Simulation summary

formula & symmetry & case & functional & remark & top optical phonon [cm-1] & experiment \\
\hline
WSSe & - & free-standing 2D crystal, biaxial in-plane strain ε = +0.75% & MACE-MPA-0 (machine-learned potential) & without LO-TO splitting & 394 & - \\
CdZnSe$_{2}$ (cadmium zinc selenide) & R3m & (0001) plane strained biaxially by +3% & Stillinger-Weber (force field) & without LO-TO splitting & 306 & - \\
CuAu-ordered GaInSb$_{2}$ & P-4m2 & - & PET-MAD-S 1.6 (machine-learned potential) & without LO-TO splitting & 203 & - \\
PtO2 & - & sheet & MACE-MPA-0+D3(BJ) (machine-learned potential) & without LO-TO splitting & 529 & - \\
D019 AlTi$_{3}$ & - & - & DFT-PBEsol & without LO-TO splitting & 322 & - \\
CsCl-type AlCo & - & (001) plane strained biaxially by +0.5% & DFT-PBE & without LO-TO splitting & 324 & - \\
TiS$_{2}$ (titanium sulfide) & P-3m1 & - & GFN1-xTB (tight binding) & doubtful: it relaxed to a cell whose proportions differ from the given one's by over 8%; without LO-TO splitting & 312 & - \\
tetragonal perovskite TiBaO$_{3}$ & - & - & r2SCAN+D3(BJ) & without LO-TO splitting & 541 & highest zone-centre phonon = 519 cm⁻¹ (polycrystal, Raman) \\
WMoS$_{4}$ (tungsten molybdenum sulfide) & P-6m2 & -2% uniaxial strain parallel to [1-100] & PBE+D3(BJ) & without LO-TO splitting & 470 & - \\
HfSi$_{7}$C$_{8}$ & Pm & - & DFT-r2SCAN & without LO-TO splitting & 901 & - \\
SrSe (strontium selenide) & Fm-3m & with the lattice vectors of CaSe & DFT-PBEsol & without LO-TO splitting & 185 & - \\
Al5P2As3 & R3m & - & PET-OMat-S (machine-learned potential) & without LO-TO splitting & 444 & - \\
LiInO$_{2}$ (lithium indium oxide) & P6$_{3}$/mmc & - & DFT-PBEsol & without LO-TO splitting & 911 & - \\
CuCNTe & R3m & - & DFT-PBEsol & without LO-TO splitting & 2168 & - \\
CuO (copper oxide) & P4$_{2}$/mmc & - & DFT-r2SCAN & without LO-TO splitting & 537 & CuO (monoclinic (tenorite), C2/c): highest zone-centre phonon = 625 cm⁻¹ (powder, 300 K, Raman spectroscopy) \\
In$_{2}$Cu$_{2}$S$_{3}$Se & C2 & +0.5% uniaxial strain parallel to [010] & PET-OMAD-S+D3(BJ) (machine-learned potential) & without LO-TO splitting & 324 & - \\